Computed values

When In2Au2Ag (space group No. 164) is calculated with HISS+SOC, the theoretical band gap is 0.0 eV.
We ran rVV10 on ZnN6 (space group No. 14) (+0.5% (100) biaxial strain) and found that its theoretical band gap is 3.3 eV.
We ran HISS on Nb2W5 (space group No. 166) and found that its theoretical band gap is 0.0 eV.
We ran TASK on Sr3Ca3GeS8 (space group No. 166) and found that its theoretical band gap is 1.5 eV.
We ran HSE on Cd3ZnS3Te (space group P3m1) (-3% biaxial strain in the (0001) plane) and found that its theoretical band gap is 0.4 eV.
We ran vdW-DF-cx on WTiGeSi3 (space group No. 123) and found that its theoretical band gap is 0.0 eV.
We ran optPBE-vdW on ordered Mg0.2Hg0.2Zn0.6S0.6Te0.4 (space group No. 8) and found that its theoretical band gap is 0.4 eV.
When ordered CdS0.4Te0.6 (space group No. 44) is calculated with GW (G₀W₀@r²SCAN), the theoretical band gap is 1.3 eV.
When BeO (space group No. 136) (-2% (110) biaxial strain) is calculated with DFT-LDA, the theoretical band gap is 7.3 eV. Experimentally, unstrained BeO (wurtzite, P63mc) has a band gap of 10.6 eV.
When SrAg2S2 (space group No. 139) is calculated with PBE0, the theoretical band gap is 2.2 eV.
We ran PBEsol+DMFT on IrNi4 (space group I4/m) and found that its theoretical band gap is 0.0 eV.
We ran OFR2 on SrRu2O6 (space group No. 162) and found that its theoretical band gap is 0.0 eV. Measurements on it find a band gap of 0.4 eV (single crystal, 10 K, Ru L3 RIXS).
We ran HSE on Ga2AlN2Sb (space group No. 156) and found that its theoretical band gap is 0.0 eV.
When ZrRu2In (space group No. 225) is calculated with GGA-PBEsol, the theoretical band gap is 0.0 eV.
When ScSnTe3 (space group No. 162) is calculated with GW (G₀W₀@r²SCAN), the theoretical band gap is 1.1 eV.
When KCaBr3 (space group No. 63) is calculated with DSH, the theoretical band gap is 7.4 eV.